DFT results

PET-OMat-S (machine-learned potential) gives Ni2GeSb (P-6m2) an average volume per atom of 15.8 Å^3/atom.
r2SCAN predicts that rock-salt ScN (Fm-3m) (ε_biax = +3% in the (110) plane) has a volumetric mass density of 4.104 g/cc, an average nearest-neighbour interatomic distance of 2.270 Å, a distance from scandium to the closest atom in its first coordination shell of 2.270 Å, a distance from scandium to the furthest atom in its first coordination sphere of 2.317 Å and an out-of-plane strain ε_⊥ for the (110) orientation of -1.171 %. Measurements on unstrained ScN (Fm-3m) find a density of 4.2 g/cm³.
r2SCAN gives Co6SiGe2 (P-62m) a mean density of states in a window of roughly ±0.2 eV centred on E_F of 0.816 states/eV per atom, a spin polarization near the Fermi level of -69.02 % and a largest single-site spin moment (m_max) of 1.359 μB.
PBEsol predicts that Pt6InSi (P4/mmm) (remark: without LO-TO splitting) has a highest optical phonon frequency at Γ of 210 1/cm.
HSE06+BSE predicts that BTaO4 (I41/amd) has a binding energy of the lowest Q = 0 exciton of 0.527 eV, an energy of the first bright exciton of 4.705 eV and an index of refraction at 589 nm (excitons included) of 2.269.
r²SCAN+D3(BJ) predicts that In3Bi3S2Se2Te5 (Cm) has an average volume per atom of 30.6 Å^3/atom.
HSE06 gives intermetallic Au2AgZn (P4/mmm) (at 16 GPa) a lowest optical phonon frequency at Γ (imaginary shown as negative) of 81.89 1/cm.
PBEsol predicts that Cs2PbCl5Br (I4mm) has a C33 of 16.03 GPa, a C44 of 7.32 GPa, a Poisson's ratio ν_H in the Hill approximation of 0.272, a v_L (polycrystal) of 2.109 km s⁻¹, a v_t (polycrystal) of 1.181 km s⁻¹ and a Debye temperature from elastic constants of 122.8 K.
r2SCAN predicts that CsRb2CeCl6 (R3) has a lowest optical phonon frequency at Γ (imaginary shown as negative) of 42.10 1/cm.
MEAM (force field) predicts that AlN (Fm-3m) (+1.2% biaxial strain in the (001) plane) has an average volume per atom of 8.7 Å^3/atom. When unstrained AlN (P63mc) is measured, the volume is 10.43 Å³/atom (diffraction).
SCAN predicts that MoSi2-type Cr2Al (uniaxial strain ∥ [100]: +2%) has an average volume per atom of 12.3 Å^3/atom.
r²SCAN-L predicts that CuIn4 (Pm-3m) has a computed VBM–CBM gap of 0.00 eV.